Computed values

formula, space group, system, method, mean atomic volume [A^3/atom], observed
rock salt CsI, -, +3% biaxial strain in the (111) plane, DFT-PBE, 62, unstrained CsI (Pm-3m): volume 47.62 Å³/atom (diffraction)
In3GaPSb3, "Pmm2, No. 25", -, PET-OMAD-S (machine-learned potential), 31, -
monoclinic AlNbO4, C2/m, +2.4% uniaxial strain along [100], DFT-PBEsol, 12, -
SrCaHf2O6, "Pmm2, No. 25", -, MACE-MPA-0 (machine-learned potential), 14, -
ordered Sn0.5Ge0.5, "P3m1, No. 156", -, WC, 29, -
InGa3Al2N6, "P3m1, No. 156", -2.25% biaxial strain in the (0001) plane, DFT-PBEsol, 11, -
Ba2ZrTiO6, "P4/mmm, No. 123", +0.75% biaxial strain in the (001) plane, rigid-ion Morse (force field), 14, -
GaB2N2Sb, Cm, at 2 GPa, rVV10, 18, -
GaNbSe2Te2, "P-6m2, No. 187", -, r2SCAN+D3(BJ), 24, -
NiCu5, "C2/m, No. 12", -0.75% biaxial strain in the (001) plane, DFT-PBEsol, 11, -
Cd4MnSe5, "R3m, No. 160", at 1 GPa, revPBE, 29, -
sphalerite-type CdSe, -, -, DFT (LDA), 27, CdSe (P63mc): volume 28.05 Å³/atom (diffraction)